Calculated properties

- K2TlCl3 [P4/mmm]: r2SCAN+rVV10 atomic volume 26.5 A^3/atom
- monoclinic Rb₂TeSe₄ [C2/m]: r2SCAN+rVV10 atomic volume 31.9 A^3/atom
- orthorhombic RbBiTi₂O₆ [Amm2]: DFT-LDA atomic volume 12.0 A^3/atom
- Li2ThCl6 [P-31m]: r2SCAN+rVV10 atomic volume 23.7 A^3/atom
- trigonal In₃AsTe₂I₂ [P3m1]: r2SCAN+rVV10 atomic volume 36.5 A^3/atom
- orthorhombic potassium tetraselenotungstate (K₂WSe₄) [Pnma]: HSE06 hybrid DFT atomic volume 33.1 A^3/atom
- tetragonal AcNbO₄ [I4₁/a]: r2SCAN meta-GGA atomic volume 15.3 A^3/atom
- orthorhombic MgSc₂O₄ [Pnma]: r2SCAN meta-GGA atomic volume 10.9 A^3/atom
- orthorhombic Tl₂BiInS₄ [Imma]: r2SCAN meta-GGA atomic volume 25.5 A^3/atom
- monoclinic SrMg₅As₄ [P2/m]: r2SCAN+rVV10 atomic volume 24.1 A^3/atom
- fluoborite (Mg₃(BO₃)F₃): r2SCAN meta-GGA atomic volume 10.4 A^3/atom [measured: volume = 10.41 Å³/atom (diffraction)]
- Li4TiS3Br2 [Imm2]: r2SCAN+rVV10 atomic volume 17.7 A^3/atom
- CuI [P-3m1]: optB86b-vdW atomic volume 26.4 A^3/atom [measured: CuI (F-43m): volume = 29.08 Å³/atom (diffraction)]
- tetragonal KNaO [P4/nmm]: r2SCAN meta-GGA atomic volume 16.2 A^3/atom
- monoclinic BaPtH₄ [C2/c]: r2SCAN+rVV10 atomic volume 13.8 A^3/atom
- tetragonal cesium hexabromobismuthate(III) (Cs₃BiBr₆) [P4₂/m]: r2SCAN+rVV10 atomic volume 38.4 A^3/atom
- BaCdBiP [P4/nmm]: r2SCAN+rVV10 atomic volume 29.2 A^3/atom
- TlAgCdSe2 [I-4m2]: r2SCAN+rVV10 atomic volume 25.4 A^3/atom
- rhombohedral CaHfBr₆ [R3̄]: r2SCAN+rVV10 atomic volume 30.7 A^3/atom
- orthorhombic Y₂Ir [Pnma]: r2SCAN meta-GGA atomic volume 24.5 A^3/atom
- hexagonal BaTl₅ [P6/mmm]: DFT (PBEsol) atomic volume 32.3 A^3/atom
- monoclinic CsIn₃Te₅ [Cm]: DFT (PBE) atomic volume 42.1 A^3/atom
- orthorhombic CsGa₃Ge₃Te₂ [Amm2]: r2SCAN meta-GGA atomic volume 29.1 A^3/atom
- orthorhombic LaTe₂O₅Cl [Amm2]: r2SCAN+rVV10 atomic volume 17.5 A^3/atom
- orthorhombic Rb₃TaO₄ [Pmn2₁]: r2SCAN+rVV10 atomic volume 23.8 A^3/atom
- RbLiWO4 [Pc]: r2SCAN meta-GGA atomic volume 19.0 A^3/atom
- LiRhF4 [Cmmm]: r2SCAN meta-GGA atomic volume 11.1 A^3/atom
- wurtzite indium antimonide [P6₃mc], spin-unpolarized: r2SCAN meta-GGA atomic volume 35.2 A^3/atom [measured: InSb (F-43m): volume = 33.85 Å³/atom (diffraction)]
- triclinic CsZrBrCl₆ [P1̄]: r2SCAN+rVV10 atomic volume 31.5 A^3/atom
- cubic potassium tantalate (KTaO₃) [Pm3̄m]: HSE06+D3 atomic volume 12.4 A^3/atom [measured: volume = 12.69 Å³/atom (298 K, diffraction)]
- orthorhombic Cs₂PtP₂ [Cmcm]: r2SCAN+rVV10 atomic volume 31.2 A^3/atom
- tetragonal potassium hexafluorotantalate (KTaF₆) [P4₂/mcm]: r2SCAN+rVV10 atomic volume 16.2 A^3/atom